Calculated properties

Formula, Space group, Method, Result, observed
orthorhombic Hg₂CdTe₂S, "Cmc2₁, No. 36", HSE06 hybrid DFT, computed least direct gap 0.66 eV; computed band gap with spin-orbit coupling 0.47 eV, -
Magnéli phase Ti₅O₉, -, HSE06 hybrid DFT, computed least direct gap 1.51 eV; density 4.30 g/cm³; energy above competing phases 20 meV/atom, "density = 4.31 g/cm³ (triclinic, X-ray density)"
tetragonal SrAg₂V₄O₁₂, "P4/nbm, No. 125", HSE06 hybrid DFT, computed least direct gap 3.80 eV; density 4.06 g/cm³; energy above competing phases -23 meV/atom, -
orthorhombic Ag₂NiCl₄, "Imma, No. 74", HSE06 hybrid DFT, computed least direct gap 3.04 eV; density 4.26 g/cm³; energy above competing phases 37 meV/atom, -
Zn5SeS4, I-4m2, r²SCANh, computed least direct gap 3.07 eV; density 4.39 g/cm³; energy above competing phases 6 meV/atom, -
Cd4TeSe3, Pmm2, HSE06 hybrid DFT, computed least direct gap 1.28 eV; computed band gap with spin-orbit coupling 1.14 eV, -
KAs, P212121, HSE06 hybrid DFT, computed least direct gap 1.33 eV; computed band gap with spin-orbit coupling 1.32 eV, -
tetragonal LiCuO, "I4/mmm, No. 139", r²SCANh, computed least direct gap 2.78 eV; density 4.27 g/cm³; energy above competing phases -3 meV/atom, -
Ga2SnSiS6, Fdd2, r²SCAN+rVV10, computed least direct gap 1.75 eV, -
monoclinic KV₃O₇, "C2/m, No. 12", r²SCAN+U, computed least direct gap 0.97 eV, -
alpha-SnS, "Pnma, No. 62", HSE06 hybrid DFT, computed least direct gap 1.48 eV; computed band gap with spin-orbit coupling 1.16 eV, "smallest direct gap = 1.28 eV (orthorhombic puckered-layer (Pmcn), 300 K, polarized reflection/transmission), band gap = 1.16 eV (orthorhombic (GeS-type, Pnma), single crystal, 20 K, x-polarised optical absorption)"
Ba2Mg(BO3)2, R-3m, HSE06 hybrid DFT, computed least direct gap 6.61 eV, -
tetragonal Li₂PbSiO₄, "I4̄2m, No. 121", HSE06 hybrid DFT, computed least direct gap 4.56 eV, -
tetragonal SrZnAsF, "P4/nmm, No. 129", HSE06 hybrid DFT, computed least direct gap 1.51 eV, -
KY5S8, C2/m, HSE06 hybrid DFT, computed least direct gap 3.21 eV; density 3.26 g/cm³; energy above competing phases 39 meV/atom, -
triclinic SrV₄O₁₀, "P1̄, No. 2", HSE06 hybrid DFT, computed least direct gap 2.77 eV; density 3.89 g/cm³; energy above competing phases -7 meV/atom, -
brannerite-type MnV₂O₆, "C2/m, No. 12", r²SCAN+U+rVV10, computed least direct gap 1.23 eV, "smallest direct gap = 1.44 eV (powder, diffuse reflectance)"
monoclinic ZnAl₂Se₂S₂, "C2, No. 5", r²SCAN+rVV10, computed least direct gap 3.09 eV, -
orthorhombic (SeOF₃)(AsF₆), "Pnma, No. 62", HSE06 hybrid DFT, computed least direct gap 4.62 eV, -
BaTh(PO4)2, C2/c, r²SCAN0, computed least direct gap 8.77 eV; density 5.78 g/cm³; energy above competing phases -51 meV/atom, -
tetragonal In₂GeTe, "I4̄2d, No. 122", HSE06 hybrid DFT, computed least direct gap 0.39 eV; density 5.45 g/cm³; energy above competing phases 10 meV/atom, -
tetragonal MgHfN₂, "I4₁/amd, No. 141", r²SCANh, computed least direct gap 1.81 eV; density 8.62 g/cm³; energy above competing phases -169 meV/atom, -
orthorhombic K₂MnO₃, "Cmcm, No. 63", r²SCAN+U, computed least direct gap 1.48 eV, -
tetragonal TlGaTe₂, "I4/mcm, No. 140", HSE06 hybrid DFT, computed least direct gap 0.90 eV; computed band gap with spin-orbit coupling 0.70 eV, band gap = 0.84 eV (thermal gap from electrical transport)